r²SCAN gives RbSc3O5 in Cmcm a calculated band gap of 3.9 eV.
r2SCAN+U predicts that Cr5O12 in Pbcn has a bulk modulus of 68 GPa.
r²SCAN gives SrZrTiTaN4 in R3m a volume of 12 Å³/atom.
GGA-PBEsol predicts that the (010) surface of Nb2AuN in Cmcm has a surface energy of 1.9 J/m2.
r2SCAN+rVV10 gives Eu3IrC4 in C2/m a bulk modulus of 77 GPa.
rev-vdW-DF2 gives PdPt2RhSe4I2F2 in Pm a volume of 22 Å³/atom.
r²SCAN predicts that CeThO4 in P-3m1 has a bulk modulus of 168 GPa.
In the lab, BeS (F-43m) shows a formation enthalpy of -233 kJ/mol (298 K, thermochemical tables). HSE06+D3 gives beryllium sulphide in R3m a formation energy of -1.2 eV/atom.
r²SCAN predicts that NaGdBr4 in P2/c has a density of 4.18 g/cm³, an energy above competing phases of 10 meV/atom and a cohesive energy of 3.74 eV/atom.
r²SCAN predicts that MoTc2Ge in Fm-3m has a volume of 14 Å³/atom.
r²SCAN predicts that double perovskite calcium orthotellurate has an electron self-trapping energy of 0.99 eV, a depth of the self-trapped electron's level of 2.53 eV and a self-trapping energy of an electron on a metal or metalloid of 0.99 eV.
r2SCANh predicts that Sr2PdSe in R-3m has a calculated band gap of 1.2 eV.
r2SCAN+U predicts that lutetium tantalate in I41/a has a formation energy of -3.6 eV/atom.
HSE06+D3 gives BiTi6S13Cl in R-3 a density of 3.58 g/cm³ and an energy above competing phases of 119 meV/atom.
r²SCAN gives K12Hg2AsTe5 in R-3m an electronic permittivity by r2SCAN of 4.01.
r²SCAN gives the Ta2WB2 (201) surface in P4/mbm a work function of 4.6 eV.